NbWAs2P2 in Cm, -3% [001] uniaxial strain
functional: DFT (r2SCAN)
maximum first-shell bond length around niobium: 3.368 Å
mean lateral strain ε_lat: 1.007 %

Zr2N2O in P2_1/m, +3% (001) biaxial strain
functional: PET-MAD-S 1.6 (machine-learned potential)
volume per atom: 13.3 Å³/atom

CsGaF4 in I-4m2
functional: RPBE
volume per atom: 24.8 Å³/atom

AlP2N3 in Fmm2
functional: rVV10
density of electronic states g(E) within roughly 0.2 eV on either side of the Fermi level: 0.172 states/eV per atom

CdMnS2 in I-42d
functional: DFT (r2SCAN)
magnetic moment per atom: 0.00 Bohr magnetons per atom

BiSbSeTe2 in Imm2
functional: PET-OMAD-S (machine-learned potential)
E_form: -0.08 eV/atom

Hf5O4N in R-3m
functional: DFT (PBEsol)
volume per atom: 11.5 Å³/atom

Na3AuH4O4 in Cm
functional: HSE06@PBE
calculated minimum direct band gap: 1.352 eV

tetragonal SnO, -2.4% (001) biaxial strain
functional: r2SCAN+rVV10
density of electronic states g(E) within roughly 0.2 eV on either side of the Fermi level: 0.056 states/eV per atom

InGaO3 in Cm, +3% [001] uniaxial strain
functional: DFT (LDA)
effective mass of electrons: 0.18 m_0

ThNi2Si2 in I4/mmm
functional: AM05
density of electronic states g(E) within roughly 0.2 eV on either side of the Fermi level: 0.551 states/eV per atom

AuAlN2 in R3m
functional: LDA (VWN)
density of electronic states g(E) within roughly 0.2 eV on either side of the Fermi level: 0.606 states/eV per atom
average electron speed at the Fermi level: 2.823 10⁵ m/s

Zn5S2Se2Te in R3m, +1.6% (0001) biaxial strain
functional: Stillinger-Weber (force field)
E_strained − E_unstrained: 6.304 meV per atom
average in-plane normal stress (+ tensile, − compressive): 2.703 GPa

IrPt2PdSi4 in Pm
functional: MACE-MPA-0 (machine-learned potential)
volume per atom: 15.0 Å³/atom

BN in Fmm2
functional: LDA (VWN)
calculated electronic band gap: 3.22 eV
expt.: BN (hexagonal, P63/mmc): band gap = 6.4 eV (approximate)

SnGeSi in P3m1
functional: optB88-vdW
density of electronic states g(E) within roughly 0.2 eV on either side of the Fermi level: 0.051 states/eV per atom

NbFe6Ge6 in P6/mmm, FM ordering
functional: revPBE
volume per atom: 13.9 Å³/atom
expt.: NbFe6Ge6 (P6/mmm): volume = 13.40 Å³/atom (diffraction)

Cu3PS4 in P2_1
functional: PET-OMAD-S (machine-learned potential)
S-wave velocity of the polycrystalline material: 2.300 km/s
elastic Debye temperature θ_D: 298.4 K

InGa3Al2N6 in Cm, +1% (001) biaxial strain
functional: WC
calculated minimum direct band gap: 1.626 eV

rhombohedral BiFeO3 in R3c, at 20 GPa
functional: PBEsol+U
calculated minimum direct band gap: 1.790 eV

AgAl in R-3m
functional: MACE-MPA-0 (machine-learned potential)
volume per atom: 16.8 Å³/atom

AlB5N6 in Pm
functional: rev-vdW-DF2
volume per atom: 9.2 Å³/atom

L12 ZnPt3 in Pm-3m
functional: DFT (PBE)
density of electronic states g(E) within roughly 0.4 eV on either side of the Fermi level: 0.758 states/eV per atom

CaAgGe in P-62m, +0.5% (0001) biaxial strain
functional: DFT (PBE)
density of electronic states g(E) within roughly 0.2 eV on either side of the Fermi level: 0.573 states/eV per atom
E_strained − E_unstrained: 0.319 meV per atom
average in-plane normal stress (+ tensile, − compressive): 0.449 GPa